GeS (germanium monosulfide) (space group F-43m) / WC (remark: doubtful: it includes the strain energy of another functional's geometry) / formation energy 0.07 eV/atom [experiment: GeS (Pnma): formation enthalpy -69 kJ/mol, or -0.358 eV/atom (298 K)]
Nb2MoGe2Si4 (space group Cm) / PBEsol / density of states within about 0.2 eV of the Fermi level 0.304 states/eV per atom
ZrReS2Te2 (space group P-6m2), at 2 GPa / rev-vdW-DF2 / density of states within about 0.2 eV of the Fermi level 0.921 states/eV per atom
PdPtNi6Si8 (space group Pm) / LDA (remark: doubtful: it includes the strain energy of another functional's geometry) / formation energy -0.61 eV/atom
In2Ga4As5Sb (space group P3m1), -2% uniaxial strain along [11-20] / r²SCAN / energy relative to the unstrained cell 3.153 meV/atom / uniaxial stress, positive in tension -1.952 GPa
hcp magnesium (space group P63/mmc), -3.6% biaxial strain in the (11-20) plane, other dimensions held / PBE (remark: without LO-TO splitting) / highest zone-center phonon 298 cm-1 [experiment: unstrained Mg (hcp, P63/mmc): highest zone-centre phonon 7.23 THz, or 241 cm⁻¹ (290 K, Γ3+ mode, from force-constant fit to measured phonon data)]
W6Mo (space group Fmmm) / GFN1-xTB (tight binding) / bulk modulus 244 GPa
hexagonal close-packed yttrium / PBEsol (remark: without LO-TO splitting) / highest zone-center phonon 154 cm-1
InC (space group P63/mmc) / PBEsol (remark: without LO-TO splitting) / highest zone-center phonon 494 cm-1
W3S4Se2, sheet / PBEsol / electron affinity 3.64 eV
Ga2AlPAs2 (space group Imm2), +1% biaxial strain in the (001) plane / RPBE / hole mass (harmonic mean over directions) 0.156 m_e / energy relative to the unstrained cell 1.593 meV/atom / mean in-plane stress, positive in tension 1.074 GPa
MnPS3 (space group C2/m), +1% biaxial strain in the (001) plane / vdW-DF / magnetic moment 0.00 μB/atom
BiSbSe3 (space group R3m) / PET-OMAD-S+D3(BJ) (machine-learned potential) / lowest optical phonon at the zone centre (negative if imaginary) 52.08 cm⁻¹
NiAu2O4 (space group I41/a), +1% biaxial strain in the (001) plane / MACE-MPA-0 (machine-learned potential) (remark: doubtful: it relaxed to a cell whose proportions differ from the given one's by over 8%) / volume 12.4 Å³/atom
NbW3S2Se6 (space group Cm), +1.6% biaxial strain in the (001) plane / GFN1-xTB (tight binding) (remark: doubtful: the average over energy may be far from the value at the Fermi level itself, and can even change the other way) / density of states within about 0.4 eV of the Fermi level 0.315 states/eV per atom
Zr4C3N (space group R-3m), +1.6% biaxial strain in the (10-10) plane, other dimensions held / PBE / density of states within about 0.2 eV of the Fermi level 0.171 states/eV per atom / energy relative to the unstrained cell 10.94 meV/atom / mean in-plane stress, positive in tension 8.363 GPa
NbMo3Se8 (space group Imm2) / PBE+D3(BJ) / volume 20.0 Å³/atom
CdSnSe2 (space group P4mm) / rev-vdW-DF2 / density 5.948 g/cm³ / mean distance to the nearest neighbour 2.772 Å / lattice constant a 5.249 Å / lattice constant c 3.942 Å / mean distance from the Se site to its 4 nearest neighbours 2.835 Å
rutile titanium dioxide (space group P42/mnm), +3% biaxial strain in the (100) plane / PBE / lowest optical phonon at the zone centre (negative if imaginary) -187.9 cm⁻¹
Mo (space group Fm-3m) / r²SCAN (remark: doubtful: the cell is unstable against strain in DFT) / elastic constant C11 88.72 GPa / elastic constant C12 331.9 GPa / elastic constant C44 -35.84 GPa
simple cubic Ge (space group Pm-3m) / PBE / density of states at the Fermi level 0.506 states/eV per atom / elastic constant C44 10.80 GPa
LiF (lithium fluoride) (space group F-43m) / PBE (remark: without LO-TO splitting) / highest zone-center phonon 414 cm-1 [experiment: LiF (Fm-3m): highest zone-centre phonon 305.2 cm⁻¹]
BaFeF4 (space group Cmc21), spins alternating (001) planes / PBE / largest spin moment on one atom 3.529 μB / energy relative to the ferromagnetic start -11.29 meV per Fe atom [experiment: BaFeF4 (Cmc21): ordered moment 4.1 μB (for Fe, 4.2 K)]
Nb2IrNiSi2 (space group R-3m) / vdW-DF-cx / formation energy -0.15 eV/atom